crystal  symmetry  case  method  result  expt.
TlSc(SeO4)2  P-3m1  -  r2SCAN  net magnetic moment 0.00 μB/atom  -
monoclinic BiAlSiO₅  C2/c  -  PBE  volume 11.6 Å³/atom  -
orthorhombic BaP₂N₄  Ima2  -  HSE06  computed least direct gap 4.38 eV  -
orthorhombic lithium metaborate  Pna2₁  -  diffusion Monte Carlo on cohesion (with LDA's fixed nodes)  cohesive energy by diffusion Monte Carlo 5.95 eV per atom  -
tetragonal V₄Ni₇Sb₄  P-42m  -  r2SCAN  net magnetic moment 0.00 μB/atom  -
hexagonal KZnAs  P-6m2  -  HSEsol  formation energy -0.53 eV/atom  -
rhombohedral chromium(III) fluoride  R-3c  -  r2SCAN+rVV10  net magnetic moment 0.00 μB/atom  -
CoMnSe3  Cc  -  r2SCAN  net magnetic moment 0.00 μB/atom  -
rhombohedral perovskite lanthanum cobaltite  -  -  the learned potential PET-OMATPES, at its own relaxed structure and not DFT's  volume in a learned potential, at its own relaxed structure 11.15 Å³ per atom; formation energy in a learned potential, at its own relaxed structures -2.549 eV per atom; energy above rivals in a learned potential, at its own relaxed structures -21 meV per atom  formation enthalpy -1232 kJ/mol (powder, 298.15 K, acid solution calorimetry); LaCoO3 (Pm-3m): volume 11.15 Å³/atom (diffraction)
monoclinic YCuSe₂  P2₁/c  -  r2SCAN+rVV10  volume 20.8 Å³/atom  -
MnGeN2  P-4m2  -  r2SCAN+rVV10  formation energy -0.45 eV/atom  -
ZrV2S4  C2/m  -  r2SCAN+D4  largest atomic moment 2.06 μB; magnetisation 0.00 T; lead of parallel spins over the best other order -165 meV per magnetic atom  -
ThO  Fm-3m  -  HSE06  computed band gap 0.00 eV  -
trigonal LuAgSe₂  P-3m1  start: r²SCAN  G0W0@r2SCAN  least direct gap by G0W0 from r2SCAN 2.64 eV; excess of the least direct gap over the band gap by G0W0 from r2SCAN 0.44 eV  -
orthorhombic AlWO₄  Pmmm  -  r2SCAN  net magnetic moment 0.00 μB/atom  -
tetragonal Mg₂CrPSe  P4/nmm  -  r2SCAN+rVV10  density 3.94 g/cm³; energy above competing phases 57 meV/atom; cohesive energy 3.61 eV/atom  -
cubic Pa₃Ge  Pm-3m  -  r2SCAN  formation energy -0.32 eV/atom  -
double perovskite Ba₂CdWO₆  -  -  DD-r2SCANH with spin-orbit coupling  excess of the least direct gap over the band gap by DD-r2SCANH 0.22 eV  -
orthorhombic CsCu₃TiS₄  C222₁  -  HSE06  computed band gap 2.48 eV  -
monoclinic BaSiP₂  C2/c  -  r2SCAN+rVV10  formation energy -0.75 eV/atom  -
cubic CeNpO₄  Fd-3m  -  r2SCAN+U  largest atomic moment 2.62 μB; magnetisation 0.44 T; lead of parallel spins over the best other order 8 meV per magnetic atom  -
rhombohedral MgPdF₆  R-3  -  r2SCAN  density 4.24 g/cm³; energy above competing phases -69 meV/atom; cohesive energy 3.74 eV/atom  density 4.21 g/cm³ (LiSbF6 type, X-ray)
Cs2TeAt4I2  I4/mmm  -  the RPA on the volume (on PBEsol's orbitals)  volume by the RPA 46.21 Å³ per atom  -
orthorhombic YbCoC₂  Amm2  -  r2SCAN  density 9.09 g/cm³; energy above competing phases -49 meV/atom; cohesive energy 5.77 eV/atom; states at Fermi level 0.44 per eV per atom  -